We ran HSE06@PBE on a sheet of CaFCl (P3m1) (1 layer) and found that its calculated minimum direct energy gap is 5.498 eV.
We ran DFT-PBEsol on a neutral Cu antisite on the Te site in copper aluminum telluride (P-3m1) (36-atom supercell, referenced to the pure elements) and found that its E_f is 0.72 eV.
We ran DFT-PBE on a sheet of ZrSnSe3S (remark: doubtful: it includes the strain energy of another functional's geometry) and found that its formation energy is -0.81 eV/atom.
When a (001) slab of nickel (Fm-3m) (t_film = 5.3 Å) is calculated with DFT-PBEsol, the electronic density of states near the Fermi level (within about 0.2 eV) is 1.690 states/eV per atom, the spin polarization near the Fermi level is -78.28 % and the largest local spin magnetic moment μ_spin is 0.780 μ_B.
When a two-dimensional crystal of Bi2BrCl5 is calculated with PBE+D3(BJ) (remark: doubtful: it includes the strain energy of another functional's geometry), the formation energy is -1.03 eV/atom.
We ran r2SCAN+rVV10 on Si at the P position in B3N2P (P3m1) (1-in-4 replacement) and found that its electronic density of states near the Fermi level (within about 0.4 eV) is 0.057 states/eV per atom.
We ran MACE-MPA-0 (machine-learned potential) on a (110) slab of zincblende aluminium arsenide (F-43m) (t_film = 6.1 Å) and found that its surface energy σ is 0.65 J/m^2.
When a (100) slab of MnP-type platinum monogermanide (Pnma) (t_film = 11.5 Å) is calculated with r2SCAN+rVV10 (remark: doubtful: it includes the strain energy of another functional's geometry), the surface energy σ is 1.70 J/m^2.
When a neutral Ag antisite on the Na site in NaAgSe (P4/nmm) (24-atom supercell, referenced to the pure elements) is calculated with PET-MAD-S 1.6 (machine-learned potential), the E_f is 1.69 eV.
When a (11-20) slab of In3Al2PAs4 (R3m) (t_film = 4.2 Å) is calculated with DFT-PBE, the E_vac − E_CBM is 3.59 eV.
We ran PET-OMat-S+D3(BJ) (machine-learned potential) on Sb at the Se position (site 1 of 2) in 3R-gallium(II) selenide (-1% biaxial strain in the (0001) plane, 1/14 doping) and found that its substitutional energy is 1.87 eV.
When Si3GeSn2 (I-4m2) is calculated with PET-MAD-S 1.6 (machine-learned potential) (remark: without LO-TO splitting), the highest-frequency Γ mode without LO–TO splitting is 369 cm⁻¹.
When Al6GaBAs8 (P3m1) is calculated with MACE-MPA-0 (machine-learned potential), the K_0 is 79 GPa.
We ran DFT-PBE on lutetium orthoaluminate (R3c) and found that its atomic volume is 10.3 Å^3/atom.
When Rb at the Cs position in rocksalt caesium chloride (1-in-16 replacement) is calculated with DFT-PBEsol, the substitutional energy is 0.10 eV.
When a neutral P vacancy in NiMoP2 (P63/mmc) (calculated in a cell of 32 atoms) is calculated with DFT-PBE, the electronic density of states near the Fermi level (within about 0.4 eV) is 0.405 states/eV per atom.
We ran DFT (LDA) on a (001)-oriented film of nickel monoaluminide (film thickness ~10 Å, plane indexed on the ordered lattice, Ge replacing the outermost Al atoms) and found that its electronic density of states near the Fermi level (within about 0.2 eV) is 0.770 states/eV per atom.
When a two-dimensional crystal of Sb2SSeTe (R3m) (1 monolayer) is calculated with PBE+D3(BJ) (remark: doubtful), the VBM depth below vacuum is 5.44 eV.
When a (11-20) slab of anti-CdI2-type CTa2 (t_film = 7.7 Å) is calculated with DFT-PBEsol, the electronic density of states near the Fermi level (within about 0.2 eV) is 0.635 states/eV per atom.
When aluminium hydride (R-3c) is calculated with HSE06@PBE, the calculated minimum direct energy gap is 3.375 eV. Measurements on it find an optical gap of 3.72 eV (powder, UV-vis diffuse reflectance absorption edge).
When a (10-10) slab of hcp zinc metal (t_film = 6.8 Å) is calculated with DFT-PBE, the vacuum work function is 4.30 eV. In experiments on Zn (P63/mmc), the work function is 4.34 eV (photoelectric).
We ran DFT-r2SCAN on W2As2IBr (Pm) (remark: doubtful: it includes the strain energy of another functional's geometry) and found that its formation energy is 0.12 eV/atom.
When Cl at the C position (next to 1 Nb and 5 Ti) in Ti7NbC4 (R3m) (25% Cl doping) is calculated with DFT-PBE, the electronic density of states near the Fermi level (within about 0.4 eV) is 0.735 states/eV per atom.
When a (100) slab of TiGeSi (Fdd2) (t_film = 4.9 Å) is calculated with DFT-r2SCAN, the ⟨d_NN⟩ is 2.352 Å, the height difference between the highest and lowest nuclei in the film is 3.210 Å and the separation of the closest pair of atoms is 2.274 Å.
When the neutral Zr self-interstitial in Hf2ZrS4Se2 (C2/m) (27-atom supercell, referenced to the pure elements) is calculated with revTPSS (remark: doubtful: it includes the strain energy of another functional's geometry), the E_f is -1.58 eV.
We ran DFT (LDA) on a sheet of MoSeTe (C2/m) (1 layer) and found that its cleavage energy E_cl is 0.23 J/m^2.
When a neutral W vacancy in TaWC2 (P-6m2) (32-atom supercell, referenced to the pure elements) is calculated with DFT-PBEsol, the E_f is 2.77 eV.
We ran DFT-HSE06 on a (11-20) slab of MgCd2O3 (P3m1) (t_film = 3.5 Å) and found that its calculated minimum direct energy gap is 3.116 eV.
We ran DFT-PBEsol on Ta3C2P (R32) and found that its electronic density of states near the Fermi level (within about 0.4 eV) is 0.731 states/eV per atom, its modulus of rigidity (Hill average) is 117.2 GPa, its VRH-averaged elastic modulus E is 305.4 GPa, its highest phonon frequency at q = 0 for the cell used in the calculation is 470.9 cm⁻¹ and its mixing energy relative to TaP and TaC in the P-6m2 structure is 229.6 meV/atom.
When a two-dimensional crystal of TiMoTe2Se2 is calculated with DFT (LDA), the E_vac − E_CBM is 5.26 eV.
When a neutral N vacancy (site 3 of 3) in Sc3Al2N5 (R-3m) (40-atom supercell, referenced to the pure elements) is calculated with DFT-PBE (remark: doubtful: it includes the strain energy of another functional's geometry), the E_f is 3.35 eV.
We ran DFT-PBE on the (010) surface of InGaAlP3 (Imm2) (6.0 Å film) and found that its E_vac − E_CBM is 4.84 eV.